Computed values

With HSE06+BSE, we obtain for RaMnTeO<sub>6</sub> (P312, #149) (at 6 GPa) a binding energy E<sub>bind</sub> of the lowest momentum-direct exciton of 1.943 eV.

Calculations on Li5AgS4 (C2/m) with HSE06+BSE yield a binding energy E<sub>bind</sub> of the lowest momentum-direct exciton of 0.441 eV.

With HSE06+BSE, we obtain for La<sub>2</sub>YScO<sub>6</sub> (P2<sub>1</sub>/c, #14) (remark: doubtful) a binding energy E<sub>bind</sub> of the lowest momentum-direct exciton of 0.552 eV, a lowest optically allowed excitonic transition energy of 5.693 eV and an index of refraction at 589 nm (excitons included) of 2.118.

Calculations on CClAs (I4mm) with HSE06+BSE yield a binding energy E<sub>bind</sub> of the lowest momentum-direct exciton of 3.396 eV and a lowest optically allowed excitonic transition energy of 3.180 eV.

Calculations on AgAlGeS<sub>4</sub> (I-4, #82) (-1% uniaxial strain along [001]) with HSE06+BSE yield a binding energy E<sub>bind</sub> of the lowest momentum-direct exciton of 0.476 eV, a spectral reflectance at 589 nm of 19.46 % and an index of refraction at 589 nm of 2.579.

With HSE06+BSE, we obtain for Ba<sub>2</sub>MgN<sub>6</sub>Ge<sub>6</sub>O<sub>6</sub> (R-3, #148) a binding energy E<sub>bind</sub> of the lowest momentum-direct exciton of 0.608 eV, a lowest optically allowed excitonic transition energy of 3.380 eV and an index of refraction at 589 nm (excitons included) of 2.041.

With HSE06+BSE, we obtain for Ba2Sc2O5 (C2/m) (on the lattice of Sr2Sc2O5) a binding energy E<sub>bind</sub> of the lowest momentum-direct exciton of 0.574 eV, a lowest optically allowed excitonic transition energy of 4.461 eV and an index of refraction at 589 nm (excitons included) of 2.064.

With HSE06+BSE, we obtain for P (R-3m) (+1.2% uniaxial strain along [0001]) a binding energy E<sub>bind</sub> of the lowest momentum-direct exciton of 0.837 eV, a lowest optically allowed excitonic transition energy of 3.574 eV and an index of refraction at 589 nm (excitons included) of 2.341. When P (Cmce) is measured, the exciton binding is 0.0097 eV (at 12 K, by infrared magneto-reflection, on a single crystal). When unstrained P (white, I-43m) is measured, the refractive index is 2.093 (at 657 nm).

Calculations on CaZnV<sub>2</sub>O<sub>7</sub> (C2, #5) with HSE06+BSE yield a binding energy E<sub>bind</sub> of the lowest momentum-direct exciton of 1.422 eV, a lowest optically allowed excitonic transition energy of 3.602 eV and an index of refraction at 589 nm (excitons included) of 2.121.

Calculations on CH<sub>4</sub>N<sub>2</sub>O (Pnma, #62) (at 2 GPa) with HSE06+BSE yield a binding energy E<sub>bind</sub> of the lowest momentum-direct exciton of 2.077 eV, a lowest optically allowed excitonic transition energy of 5.685 eV and an index of refraction at 589 nm (excitons included) of 1.735.

With HSE06+BSE, we obtain for LaOH (F-43m) (remark: doubtful) a binding energy E<sub>bind</sub> of the lowest momentum-direct exciton of 0.456 eV, a lowest optically allowed excitonic transition energy of 4.558 eV and an index of refraction at 589 nm (excitons included) of 2.273.

Calculations on Na<sub>2</sub>MnF<sub>6</sub> (P-31m, #162) (spins ferromagnetic) with G0W0+BSE yield a binding energy E<sub>bind</sub> of the lowest momentum-direct exciton of 5.165 eV and a lowest optically allowed excitonic transition energy of 5.219 eV.